Calculated properties

r2SCAN meta-GGA predicts that SiAsH (space group R3, No. 146) has a theoretical band gap of 2.54 eV.
r2SCANh predicts that Mg7Al2O10 (space group C2/m) has a formation energy of -3.04 eV per atom.
r2SCAN+rVV10 predicts that Rb₃Mn₂OsH₉ (space group R3̄m, No. 166) has a density of 4.38 g/cm³, an energy above competing phases of 23 meV/atom and a cohesive energy of 2.85 eV/atom.
r2SCAN+rVV10 predicts that CsNdZnTe₃ (space group Cmcm, No. 63) has a density of 5.39 g/cm³ and an energy above competing phases of -7 meV/atom. As measured, it has a density of 5.45 g/cm³ (orthorhombic, 153 K, calculated from X-ray cell).
r2SCAN+rVV10 predicts that fergusonite-type EuTaO₄ (remark: the magnetic order is undecided) has a net magnetic moment of 1.00 μB per atom.
r2SCAN meta-GGA gives high-temperature hexagonal BaAl₂O₄ a density of 4.07 g/cm³, an energy above competing phases of -20 meV/atom and a cohesive energy of 6.26 eV/atom. As measured, BaAl2O4 (P63) has a density of 3.99 g/cm³.
DFT (PBE) gives Sm₃AuO₆ (space group P1̄, No. 2) (remark: 4f moments left out) a net magnetic moment of 0.00 μB per atom.
r2SCAN+rVV10 gives Fr₂TeAt₆ (space group Fm3̄m, No. 225) a density of 7.05 g/cm³.
r2SCAN meta-GGA gives AgScZr2O6 (space group P2/m) a net magnetic moment of 0.00 μB per atom.
DFT (PBE) gives Li2VSiO5 (space group P4/nmm) a net magnetic moment of 0.00 μB per atom.
r2SCAN meta-GGA gives La₂Pt₂Sb (space group Cmmm, No. 65) a density of 10.39 g/cm³, an energy above competing phases of 44 meV/atom, a cohesive energy of 5.62 eV/atom and a states at Fermi level of 0.51 per eV per atom.
r2SCAN+rVV10 gives MnOF2·2H2O (space group C2/m) a density of 2.97 g/cm³, an energy above competing phases of 62 meV/atom and a cohesive energy of 3.90 eV/atom.
r2SCAN meta-GGA gives ordered Rb₀.₅Li₀.₅Br (space group Cmcm, No. 63) a formation energy of -1.87 eV per atom.
r2SCAN+D4 gives HgWTe₂ (space group P6̄m2, No. 187) a net magnetic moment of 0.00 μB per atom.
DD-RSH-CAM with spin-orbit coupling predicts that Rb₃BP₂ (space group C2/c, No. 15) has a theoretical band gap of 3.23 eV.
HSE06 hybrid DFT gives Au₃TaSe₄ (space group P4̄3m, No. 215) a theoretical band gap of 1.29 eV.
r2SCAN+rVV10 predicts that NaBaBi (space group Pnma, No. 62) has a volume of 36.1 Å³ per atom. Experiment gives NaBaBi (P-62m) a volume of 36.16 Å³/atom (diffraction).
r2SCAN+U gives orthorhombic LaVO₃ a density of 6.50 g/cm³.
r2SCAN meta-GGA predicts that CoNi₄Sn (space group F4̄3m, No. 216) has a formation energy of 0.12 eV per atom.
r2SCAN meta-GGA gives InAlSi₂O₆ (space group C2, No. 5) a density of 2.81 g/cm³ and a cohesive energy of 5.99 eV/atom.
HSE06 hybrid DFT predicts that Cs₁₆Lu₅Al₁₁O₃₂ (space group P1, No. 1) has a theoretical band gap of 5.22 eV.
r2SCAN meta-GGA gives Li₅BC₂ (space group R3̄m, No. 166) a net magnetic moment of 0.00 μB per atom.
r2SCAN+U gives KBiTi2O6 (space group P4/mmm) a net magnetic moment of 0.00 μB per atom.
r2SCAN+U fit to orders predicts that CsFeO₂ (space group I4̄2d, No. 122) (transition: Néel) has a Curie-Weiss temperature by the fit to orders of -1461 K, a magnon bandwidth by the fit to orders of 139 meV and a magnon speed by the fit to orders of 44.4 km/s.
r2SCAN+rVV10 predicts that HfWS (space group P4/nmm, No. 129) has a formation energy of -0.94 eV per atom.
r2SCAN meta-GGA gives ScNbS₂ (space group P6₃/mmc, No. 194) (NM calculation) a formation energy of -1.30 eV per atom.
r2SCAN meta-GGA gives Zr5NbSn2 (space group P-4m2) a density of 7.51 g/cm³, an energy above competing phases of 82 meV/atom, a cohesive energy of 5.52 eV/atom and a states at Fermi level of 1.12 per eV per atom.
r2SCAN meta-GGA predicts that Na3SbS4 (space group I-42m) has a density of 2.31 g/cm³, an energy above competing phases of 37 meV/atom and a cohesive energy of 3.10 eV/atom.
an optimally tuned hybrid (PBE-based, with a spin-orbit correction) gives BaCu2S2 (space group I4/mmm) a theoretical excess of the least direct gap over the band gap, by the optimally tuned hybrid of 0.00 eV.
r2SCAN meta-GGA gives BaCu₂Te₂ (space group Pnma, No. 62) a volume of 25.9 Å³ per atom.
r2SCAN meta-GGA predicts that TiW₂B₄C (space group P6₃/mmc, No. 194) has a density of 10.82 g/cm³, an energy above competing phases of 90 meV/atom, a cohesive energy of 7.14 eV/atom and a states at Fermi level of 0.26 per eV per atom.
r2SCAN meta-GGA gives Ba(NH₂)₂ (space group I4₁/amd, No. 141) a density of 2.77 g/cm³, an energy above competing phases of -75 meV/atom and a cohesive energy of 3.59 eV/atom. When Ba(NH2)2 (Cc) is measured, the density is 3.38 g/cm³ (pycnometry).